Calculated properties

With DFT-r2SCAN, we obtain for a (110)-oriented surface of Ba5 O4 Te1 (Cmcm) a surface energy of 0.40 J/m2.

With DFT-r2SCAN, we obtain for H in an interstitial position (H_i) in As11 Ga9 Mg3 (R3m) a binding energy of one added H atom of -0.87 eV, a volume that one added H atom takes up of -7.1 Å³ and a change of the cell's net moment with one H atom added of 0.00 μB.

Calculations on Sc2Te3 (R-3m) with DFT-HSE06 yield a calculated band gap of 1.21 eV.

With DFT-r2SCAN, we obtain for Ca3 Nb4 O13 Rb1 (Pmc21) (without spin polarization) a formation energy of -3.07 eV/atom.

With DFT-r2SCAN, we obtain for C2 Ga1 Mo1 Sc2 (P63/mmc) a volume of 14.1 Å³/atom.

With r2SCAN+U, we obtain for Mn2 O6 Sb1 Sc1 (C2/c) a magnetic moment of 0.00 μB/atom.

With DFT-r2SCAN, we obtain for a (112)-oriented surface of Co2 Ga1 Ge1 Sc4 (P4/mmm) a surface energy of 1.48 J/m2.

With r2SCAN+rVV10, we obtain for a (332)-oriented surface of Hf3 O16 Pb1 Si4 (P-4m2) a surface energy of 2.31 J/m2.

Calculations on a (010)-oriented surface of In2 Lu1 Ni1 (Cmcm) (without spin polarization) with DFT-r2SCAN yield a work function of 3.44 eV.

Calculations on Ge1 Mn1 Y1 (P4/nmm) with DFT-r2SCAN yield a bulk modulus of 84 GPa.

With DFT-PBEsol, we obtain for YNiSi (I41md) a bulk modulus of 119 GPa.

Calculations on Al3 C3 Y1 (P63/mmc) with DFT-r2SCAN yield a volume of 12.5 Å³/atom.

Calculations on Rb1 Zn13 (Fm-3c) with DFT-r2SCAN yield a bulk modulus of 75 GPa.

With DFT-HSE06, we obtain for K2CaTiO4 (Pbcm) a calculated least direct gap of 4.97 eV.

Experiment gives Cr2B (orthorhombic, Fddd) a density of 6.53 g/cm³ (calculated from lattice constants). Calculations on dichromium boride (Fddd) (without spin polarization) with DFT-r2SCAN yield a density of 6.88 g/cm³, a cohesive energy of 4.61 eV/atom and a states at Fermi level of 0.827 per eV per atom.

With DFT-r2SCAN, we obtain for Ba2 Cd3 O5 (Immm) a volume of 16.4 Å³/atom.

Calculations on CsOH·3H2O (P21/c) with DFT-r2SCAN yield an electronic permittivity by r2SCAN of 2.32.

Calculations on Al1 Co1 Si1 (Pnma) with DFT-r2SCAN yield a calculated band gap of 0.00 eV.

Calculations on C4 Sc2 Ta2 Zr1 (R-3m) with DFT-r2SCAN yield a bulk modulus of 179 GPa.

Calculations on Co1 P4 Si3 (I-42m) with DFT-r2SCAN yield a largest atomic moment of 0.85 μB, a magnetisation of 0.08 T, a size of the spin polarisation at Fermi level of 98 % and a lead of parallel spins over the best other order of 27 meV per magnetic atom.

Calculations on Ac2 Fe1 Ga1 O6 (R32) with DFT-r2SCAN yield a volume of 12.5 Å³/atom.

Calculations on Li1 Mo1 O8 V1 Zn2 (R3) with DFT-r2SCAN yield a volume of 14.8 Å³/atom.

In experiments on Cr3AsN (I4/mcm), the volume is 11.59 Å³/atom (diffraction). With DFT-r2SCAN, we obtain for Cr3AsN (I4/mcm) a volume of 11.9 Å³/atom.

With DFT-r2SCAN, we obtain for a (101)-oriented surface of Ca1 Ge3 La1 (Fmmm) a surface energy of 0.63 J/m2.

Calculations on the (101) surface of Ti2Pt2PbSn (P-4m2) with r2SCAN+rVV10 yield a surface energy of 1.75 J/m2.

With r2SCAN+rVV10, we obtain for ordered ZnIn0.5Al1.5Se4 (P-4) a density of 4.62 g/cm³, an energy above competing phases of 4 meV/atom and a cohesive energy of 3.69 eV/atom.

With BEEF-vdW, on RPBE's structures, we obtain for a (111)-oriented surface of B5 Ga1 Ni12 (Immm) an adsorption energy of H by BEEF-vdW of -0.47 eV, an adsorption energy of CO by BEEF-vdW of -1.51 eV and an adsorption energy of H less that of CO by BEEF-vdW of 1.03 eV.

With DFT-r2SCAN, we obtain for Ba3Nb8H2O11 (I4/mmm) a calculated band gap of 0.00 eV.

With DFT-r2SCAN, we obtain for P in dilute solid solution in Co16 P1 Si15 (R3) a heat of solution of the dopant of -0.42 eV, a heat of solution of the dopant at saturation of 0.69 eV, a change of volume by one atom of the dopant of -0.5 Å³ and a binding energy of the dopant with a vacancy of 0.26 eV.

With r2SCAN+rVV10, we obtain for Br3 Cs4 Hg2 (P4/mmm) a bulk modulus of 17 GPa.

Calculations on a (110)-oriented surface of Ag5 In5 O48 S12 Tl2 (P2/m) with DFT-r2SCAN yield a surface energy of 1.19 J/m2.

Calculations on Cu12 Se24 Si6 Sn1 Sr5 (C2) with r2SCANh yield a calculated band gap of 1.99 eV.